Computed values

crystal  space group  case  functional  remark  result  experiment
tetragonal Zn2GeSiP4  I-42m, No. 121  -  DFT-PBEsol  -  elastic constant C13 63.89 GPa; elastic constant C33 139.4 GPa; elastic constant C44 66.17 GPa; Poisson's ratio (Hill average) 0.253; longitudinal speed of sound in a polycrystal 6.399 km/s; transverse speed of sound in a polycrystal 3.678 km/s  -
rhombohedral Si3C  R3m, No. 160  pressure: 2.5 GPa  DFT-PBEsol  -  resistivity times mean free path, ρλ (in the basal plane) 12.51 10⁻¹⁶ Ω m²; resistivity times mean free path, ρλ (along c) 15.46 10⁻¹⁶ Ω m²  -
monoclinic Rb2H2Se  C2/c, No. 15  -  DFT-HSE06  -  calculated smallest direct gap 4.219 eV  -
tetragonal BaCu2As2  P4/nmm, No. 129  -  PET-OMAD-S (machine-learned potential)  -  volume 19.3 Å³ per atom  -
trigonal Mg2Cd4S3Se3  P3m1, No. 156  pressure: 3 GPa  DFT-r2SCAN  without LO-TO splitting  top optical phonon 389 cm⁻¹  -
orthorhombic GaAl3P3As  Pmm2, No. 25  -  BEEF-vdW  -  volume 21.6 Å³ per atom  -
rhombohedral SiGe3  R3m, No. 160  (0001) plane strained biaxially by -3%  DFT-PBEsol  without LO-TO splitting  top optical phonon 417 cm⁻¹  -
hexagonal Ba2Zn2SiPb  P-6m2, No. 187  -  DFT-HSE06  -  volume 30.3 Å³ per atom  -
tetragonal BaYZn  P4/mmm, No. 123  -  OFR2  doubtful: it includes the strain energy of another functional's geometry  energy of formation -0.06 eV per atom  -
tetragonal ScZrGa  I4mm, No. 107  at the lattice parameters of ScZrAl  DFT-PBEsol  -  density of states within about 0.2 eV of the Fermi level 0.856 states/eV per atom; mean Fermi velocity 2.926 10⁵ m/s  -
KLiZn3O4  Cm  -  DFT-PBEsol  -  lowest optical phonon at the zone centre (negative if imaginary) 98.37 cm⁻¹; mean electronic relative permittivity 4.097; long-wavelength refractive index (mean over directions) 2.024  -
Heusler ScCo2Sn  -  pressure: 10 GPa  HISS  -  density of states within about 0.2 eV of the Fermi level 0.394 states/eV per atom; spin polarisation near the Fermi level -51.82 %; largest spin moment on one atom 1.781 μB  ScCo2Sn (Fm-3m) at ambient pressure: ordered moment 0.55 μB (for Co, magnetization at 5 K)
hexagonal Li3Bi  P63/mmc, No. 194  -  B1WC  -  calculated smallest direct gap 1.579 eV  -
orthorhombic Nb3B4  Immm, No. 71  -  HISS  -  lowest optical phonon at the zone centre (negative if imaginary) 209.9 cm⁻¹  -
tetragonal TiNb5W2Al4  I4mm, No. 107  shear strain of +2.4% between the [110] and [001] directions  DFT-PBEsol  -  lowest optical phonon at the zone centre (negative if imaginary) 43.36 cm⁻¹  -
monoclinic ScAsSe3  P21/m, No. 11  -  PET-OMAD-S+D3(BJ) (machine-learned potential)  -  lowest optical phonon at the zone centre (negative if imaginary) 58.29 cm⁻¹  -
ScIn2GaN4  C2/m  +3% biaxial strain in the (010) plane, other dimensions held  DFT-r2SCAN  without LO-TO splitting  top optical phonon 574 cm⁻¹  -
rhombohedral GaAl7N4P4  R3m, No. 160  -  DFT-r2SCAN  -  volume 15.1 Å³ per atom  -
GaBP2  R3m  -  HSE06+D3(BJ)  -  calculated band gap 1.13 eV  -
Sc3Ir3Co3AlIn2  Imm2  -  DFT-PBEsol  -  longitudinal speed of sound in a polycrystal 5.181 km/s; transverse speed of sound in a polycrystal 2.789 km/s; elastic Debye temperature 376.6 K  -
orthorhombic K2PdO2  Cmc21, No. 36  -  DFT-PBEsol  -  volume 16.3 Å³ per atom  -
tetragonal BaRu2AsP  I4mm, No. 107  -  DFT-PBEsol  -  lowest optical phonon at the zone centre (negative if imaginary) 82.05 cm⁻¹; resistivity from phonons at 300 K (in the basal plane) 22.30 μΩ cm; resistivity from phonons at 300 K (along c) 28.76 μΩ cm; electron-phonon coupling constant λ 0.218; electrons' mean free path at 300 K 10.59 nm  -
tetragonal Y2InCu3  P4mm, No. 99  at the lattice parameters of Y2AgCu3  DFT (LDA)  -  density of states within about 0.2 eV of the Fermi level 0.495 states/eV per atom  -
cubic NbPtAl  F-43m, No. 216  -  DFT-HSE06  doubtful  calculated smallest direct gap 0.694 eV  -